## Zn2SeTe (No. 160), ε_biax = -3% in the (0001) plane, all other strains zero
PBE results
remark: without LO-TO splitting
highest optical phonon frequency at Γ: 216 cm^-1

## TaLuS2Se2, ultrathin sheet, strained +1% along both in-plane axes
RPBE results
strain energy: 1.347 meV atom⁻¹
mean in-plane 2D stress (positive = tensile): 0.684 N/m

## InTe (Fm-3m)
WC results
volume per atom: 29.3 A^3/atom
measured: volume 29.22 Å³/atom (diffraction)

## B19 PdTi (No. 51)
r²SCAN results
density: 8.275 g/cm^3
average nearest-neighbour interatomic distance: 2.726 Å
a-axis length: 4.567 Å
cell parameter along the b axis: 2.782 Å
unit-cell parameter c: 4.873 Å
shortest distance between palladium and a neighbouring atom: 2.726 Å
measured: a = 4.55 Å (powder, X-ray diffraction, on the paper's own axes)

## In2AsSb (No. 115)
MACE-MPA-0 (machine-learned potential) results
bulk modulus K: 45 GPa

## LiAgF2 (I-42d)
PBEsol results
ΔE relative to Cm: 18.63 meV atom⁻¹

## TiHfPb2O6 (No. 123), at p = 3 GPa
mBJ results
hole effective mass (harmonic mean over directions): 0.543 m_0

## IrO2 (No. 136)
r²SCAN results
elastic stiffness c33: 668.4 GPa
elastic stiffness c44: 116.5 GPa
Poisson's ratio (Voigt–Reuss–Hill average): 0.339

## Ga7N4As3 (No. 160)
LDA results
formation energy per atom: -0.34 eV per atom

## MoMn (No. 221)
revTPSS results
DOS near E_F (about ±0.2 eV): 1.333 states/eV per atom
Fermi-surface average of v_F: 3.678 10⁵ m/s

## MoWNb2 (No. 10), ε_biax = -3.6% in the (100) plane, all other strains zero
PET-OMat-S (machine-learned potential) results
strain energy: 73.13 meV atom⁻¹
⟨σ_∥⟩ (tension positive): -21.11 GPa

## Cs2BrI (P4/mmm)
BLYP results
volume per atom: 58.1 A^3/atom

## IrSi (No. 221)
PW91 results
volume per atom: 13.7 A^3/atom
measured: IrSi (Pnma): volume 13.99 Å³/atom (diffraction)

## TiSeTe, ultrathin sheet
LDA results
remark: doubtful
work function φ: 5.21 eV

## AgNaBr2 (No. 123)
BLYP results
remark: without LO-TO splitting
highest optical phonon frequency at Γ: 144 cm^-1

## Nb5Ta2TiC4 (No. 156)
PBEsol results
calculated band-gap energy: 0.00 eV